Calculated properties

Sc3Sn4B (P-31m) by r²SCAN → average volume per atom 22.9 Å3/atom
LuVO3 (Pnma) by r2SCAN+U → site magnetic moment (max.) 1.52 μB, saturation magnetization 0.43 T, energy by which FM order is favored over the best competing order 5 meV per magnetic atom [measured: ordered moment 1.2 μB (single crystal, for V, single-crystal neutron diffraction and spherical neutron polarimetry)]
monoclinic CoSiTe4 (#10) by HSE06+D3 → computed band gap Eg 0.00 eV
tetragonal MnV4 (#87) by r²SCAN → incompressibility 184 GPa
cubic InNaCs2Br6 (#225) by HSEsol → formation energy from the elements -1.55 eV per atom
tetragonal Mn2BaOSe2 (#123) by r²SCAN → computed minimum direct band gap 1.38 eV
tetragonal CdNa4OF4 (#139) by DD-r2SCANH with spin-orbit coupling → smallest vertical gap relative to the band gap Eg, both from DD-r2SCANH 2.10 eV
monoclinic Mg3Y2P4 (#10) by r2SCAN+rVV10 → average volume per atom 20.9 Å3/atom